C11H10O3 (P21): theory against experiment

Volume: calculated: r2SCAN+rVV10 9.18 Å³/atom | experiment: 10.04 Å³/atom (173 K, diffraction)